Calculated properties

Yb2AgAuIn4 (space group Amm2) (+3% uniaxial strain along [010]) was studied in GGA-PBEsol, where its mean atomic volume equals 22.9 Å3/atom.
trigonal Nb2Co (space group P-3m1) was studied in SevenNet-0 (machine-learned potential), where its mean atomic volume equals 15.8 Å3/atom.
Within HSE, trigonal KCdCrBr6 (space group P312) (-1% equibiaxial strain in (0001)) is found to have a mean atomic volume of 33.5 Å3/atom.
Within r²SCAN, trigonal NbSi2C3 (space group P3m1) (at 9 gigapascals) is found to have a mean atomic volume of 11.1 Å3/atom.
Within SG4, monoclinic ordered HgGeP0.5As1.5 (space group C2) is found to have a mean atomic volume of 24.2 Å3/atom.
orthorhombic MgAg2TeSe4 (space group Imma) (Imma atomic arrangement with 62% mixed pairs) was studied in r²SCAN, where its mean atomic volume equals 22.3 Å3/atom.
Within GGA-PBEsol, HfPdCdAl (space group F-43m) is found to have a mean atomic volume of 17.3 Å3/atom.
GeSn3TeSe3 (space group Imma) (Imma order with 50% unlike pairs) was studied in GGA-PBEsol, where its mean atomic volume equals 26.3 Å3/atom.
orthorhombic ordered Cs2AuSb0.5P0.5 (space group Amm2) was studied in GGA-PBEsol, where its mean atomic volume equals 37.1 Å3/atom.
trigonal VW3S7Te (space group P3m1) was studied in r2SCAN+D3(BJ), where its mean atomic volume equals 18.6 Å3/atom.
Heusler Co2MnGa was studied in PET-OMat-S (machine-learned potential), where its mean atomic volume equals 11.5 Å3/atom.
Within r²SCAN, orthorhombic La2NiCu (space group Amm2) is found to have a mean atomic volume of 24.1 Å3/atom.
Within rigid-ion Morse (force field), monoclinic Sc2O3 (space group C2/m) is found to have a mean atomic volume of 12.2 Å3/atom. In experiments on Sc2O3 (Ia-3), the volume is 11.89 Å³/atom (296 K, diffraction).
Within GGA-PBEsol, trigonal CaZn7O8 (space group P3m1) is found to have a mean atomic volume of 12.4 Å3/atom.
Within HSE, monoclinic Ca2NiN2 (space group C2/m) (-0.5% uniaxial deformation along [010]) is found to have a mean atomic volume of 15.2 Å3/atom. Experiment gives unstrained Ca2NiN2 (I4/mmm) a volume of 15.56 Å³/atom (297 K, diffraction).
Within HSE, MgCu2SiSSe3 (space group P1) (P1 order with 67% unlike pairs) is found to have a mean atomic volume of 21.4 Å3/atom.
BaLa2MgS5 (space group I4/mcm) (-1% uniaxial strain along [110]) was studied in PET-OMAD-S (machine-learned potential), where its mean atomic volume equals 24.0 Å3/atom.
monoclinic V4Pd4AgAu3 (space group C2) (-1% equibiaxial strain in (001)) was studied in GGA-PBEsol, where its mean atomic volume equals 14.5 Å3/atom.
Ga2NAs (space group R3m) (+1.6% biaxial strain in the (0001) plane) was studied in r²SCAN, where its mean atomic volume equals 17.2 Å3/atom.
trigonal ordered AgCl0.5I0.5 (space group P3m1) was studied in GFN1-xTB (tight binding), where its mean atomic volume equals 31.9 Å3/atom.
Within GGA-PBEsol, Zn2SnSiAs4 (space group I-4) is found to have a mean atomic volume of 23.2 Å3/atom.
tetragonal RuCoIr6 (space group P4/mmm) (at 2.5 gigapascals) was studied in MACE-MPA-0 (machine-learned potential), where its mean atomic volume equals 13.9 Å3/atom.
Within HSE06+D3, hexagonal GaBN2 (space group P-6m2) (at 1 gigapascals) is found to have a mean atomic volume of 12.7 Å3/atom.
Within PET-OMat-S (machine-learned potential), monoclinic MoFe3B4 (space group Pm) is found to have a mean atomic volume of 8.7 Å3/atom.